First-principles data

Compound & Symmetry & System & Method & Bulk modulus [GPa] & experimental value \\
\hline
ScGaInYN$_{4}$ & Pm, no. 6 & - & DFT (r2SCAN) & 140 & - \\
BaPb$_{2}$Te$_{2}$Se & Immm, no. 71 & lattice fixed to that of SrPb$_{2}$Te$_{2}$Se & PET-OMat-S (machine-learned potential) & 46 & - \\
Y$_{4}$AuHg & P4/mmm, no. 123 & lattice fixed to that of Y$_{4}$AuZn & DFT-PBEsol & 65 & - \\
W3MoS6Se2 & P3m1 & - & GFN1-xTB (tight binding) & 59 & - \\
HfW$_{2}$N & P4/nmm, no. 129 & lattice fixed to that of HfTa$_{2}$N & PET-OMAD-S (machine-learned potential) & 203 & - \\
columbium & - & - & DFT (LDA) & 192 & bulk modulus = 170 GPa \\
C$_{14}$H$_{20}$AgF$_{12}$N$_{2}$O$_{2}$ & P2/c, no. 13 & - & rVV10 & 10 & - \\
Ti$_{3}$NbSi$_{2}$ & Cmcm, no. 63 & - & PET-OMat-S (machine-learned potential) & 152 & - \\
MgGa$_{6}$Al & P4/mmm, no. 123 & - & HSEsol & 58 & - \\
Cd2Hg2SSe3 & P3m1 & - & PET-MAD-S 1.6 (machine-learned potential) & 49 & - \\
SrAl2S4 & I422 & - & PET-MAD-S 1.6 (machine-learned potential) & 41 & - \\
Mg$_{5}$NiIn & P4/mmm, no. 123 & - & GAM & 48 & - \\
Mn4NbW & P-3m1, #164 & - & DFT-PBEsol & 295 & - \\
MgZn$_{2}$Bi$_{2}$ & P-3m1, no. 164 & - & PET-OMAD-S (machine-learned potential) & 44 & - \\
TlHgF$_{3}$ & Pm-3m, no. 221 & - & DFT-PBEsol & 63 & - \\
Tl2MnGeTe4 & I-42m & - & DFT (r2SCAN) & 24 & - \\